LiNbO3-type InFeO<sub>3</sub> (R3c) by r2SCAN with spin-orbit coupling in second variation → MAE per unit volume K from r2SCAN -0.20 MJ/m³, MCA energy per magnetic site at the r²SCAN level -0.071 meV, μ<sub>orb</sub> of the most magnetic atom (r2SCAN) 0.014 μ_B
VO<sub>2</sub> (Imma) by r2SCAN → mean atomic volume 11 A^3/atom; vs experiment: VO2 (P21/c): volume 9.79 Å³/atom (diffraction)
filled skutterudite Fe<sub>4</sub>LaP<sub>12</sub> by PBE → mean atomic volume 14 A^3/atom; vs experiment: volume 14.13 Å³/atom (diffraction)
MgPt2Cd (P4/mmm) by r2SCAN → crystallographic density D<sub>x</sub> 13.45 g/cm^3, cohesive energy per atom 4.20 eV atom⁻¹, total DOS at the Fermi energy 0.233 per eV per atom
V<sub>2</sub>F<sub>5</sub> (C2/c) by r2SCAN+U → crystallographic density D<sub>x</sub> 3.86 g/cm^3, energy relative to competing phases 26 meV per atom, total DOS at the Fermi energy 0.44 per eV per atom
BiHgS2Br (C2/m) by r2SCAN → crystallographic density D<sub>x</sub> 6.99 g/cm^3, energy relative to competing phases 36 meV per atom, cohesive energy per atom 2.44 eV atom⁻¹
LaLi<sub>7</sub>Ge<sub>2</sub> (R-3m) by r2SCAN+rVV10 → magnetization M 0.0 μ_B/atom
MoCrAl<sub>2</sub>O<sub>6</sub> (R3) by r2SCAN+U → bulk modulus 233 GPa
RbLuInF7 (P63) by HSE06 → calculated energy gap 7.6 eV
Zr<sub>2</sub>CSe MAX phase (P6<sub>3</sub>/mmc) by r2SCAN+rVV10 → mean atomic volume 16 A^3/atom
Ti<sub>2</sub>AlRbO<sub>6</sub> (Cmcm) by r2SCAN+rVV10 → mean atomic volume 13 A^3/atom
rock-salt MnTe by r2SCAN+rVV10 → mean atomic volume 24 A^3/atom; vs experiment: volume 26.73 Å³/atom (diffraction)
LiNa<sub>4</sub>B<sub>3</sub>O<sub>6</sub> (Im-3m) by PBE → magnetization M 0.0 μ_B/atom
Ag<sub>3</sub>AsS<sub>3</sub> (R3c) by r2SCAN → mean atomic volume 22 A^3/atom; vs experiment: volume 20.98 Å³/atom (diffraction)
SrCoB<sub>2</sub>O<sub>6</sub> (R-3), element: Li by r2SCAN+U → mean binding energy of Li in the voids 3.69 eV per atom, mean voltage on filling with Li 3.69 V, swelling on filling with Li 11.4 %, energy above rivals once filled with Li 101 meV per atom, mean voltage of filling it with Li 3.69 V
Mo<sub>2</sub>Mn<sub>3</sub>O<sub>8</sub> (P1) by r2SCAN → magnetization M 0.2 μ_B/atom
CdInCl3 (Pnma) by G0W0 with the Bethe-Salpeter equation (from r2SCAN) (remark: estimated for the indirect exciton, with the direct one at 3.84 eV) → calculated optical gap E<sub>opt</sub> from G_0W_0 plus the Bethe-Salpeter equation 3.63 eV
Th<sub>2</sub>LaSiN<sub>5</sub> (I4/mcm) by G0W0 with the Bethe-Salpeter equation (from r2SCAN) → calculated optical gap E<sub>opt</sub> from G_0W_0 plus the Bethe-Salpeter equation 2.56 eV, energy of the lowest-lying direct excitonic state at the G₀W₀+BSE level 2.63 eV, calculated excitonic binding energy entering the optical bandgap 0.13 eV
Sc2Rh5AlB2 (P4/mbm) by r2SCAN → crystallographic density D<sub>x</sub> 8.29 g/cm^3, energy relative to competing phases -85 meV per atom, cohesive energy per atom 6.14 eV atom⁻¹, total DOS at the Fermi energy 0.25 per eV per atom
AcAlGe (P-6m2) by r2SCAN → calculated energy gap 0.0 eV
PbF<sub>2</sub> (P6<sub>3</sub>mc) by HSE06 → calculated energy gap 5.5 eV; vs experiment: PbF2 (cubic, Fm-3m): band gap 5.0 eV
Rb3BiBr6 (P21/c) by r2SCAN+rVV10 → modulus of elasticity in shear 5 GPa, Young's modulus (Y) 12 GPa
Ti<sub>2</sub>Rb<sub>2</sub>O<sub>5</sub> (C2/m) by r2SCAN+rVV10 → mean atomic volume 16 A^3/atom
BeLiPO<sub>4</sub> (I-4) by r2SCAN → ε<sub>∞</sub> (r2SCAN) 2.49
Ni<sub>2</sub>Ag<sub>3</sub>F<sub>7</sub> (Cm) by r2SCAN+U → highest magnetic moment on any atom 1.73 μ_B, μ<sub>0M</sub> 0.00 T, ferromagnetic stabilization energy relative to the lowest competing magnetic order -6 meV per magnetic atom
Pt2ThSe4 (I41/a) by r2SCAN+rVV10 → enthalpy of formation -1.0 eV atom⁻¹
WB (I4<sub>1</sub>/amd) by r2SCAN → mean atomic volume 15 A^3/atom
MnCoBa<sub>2</sub>O<sub>6</sub> (C2/m) by r2SCAN+U → crystallographic density D<sub>x</sub> 6.27 g/cm^3, energy relative to competing phases 41 meV per atom, total DOS at the Fermi energy 0.27 per eV per atom
BeMnAlO4 (P21/c) by r2SCAN+U → crystallographic density D<sub>x</sub> 4.15 g/cm^3
Bi<sub>3</sub>CaBa<sub>2</sub>K<sub>3</sub> (Imm2) by vdW-DF-cx → mean atomic volume 45 A^3/atom
AgLuSe<sub>2</sub> (P-42<sub>1</sub>m) by r2SCAN with spin-orbit coupling → ΔE<sub>valley</sub> (VBM, r2SCAN) 0.000 meV
Ti3SnB4 (P-6m2) by r2SCAN → crystallographic density D<sub>x</sub> 5.69 g/cm^3, energy relative to competing phases 11 meV per atom, cohesive energy per atom 6.18 eV atom⁻¹, total DOS at the Fermi energy 0.27 per eV per atom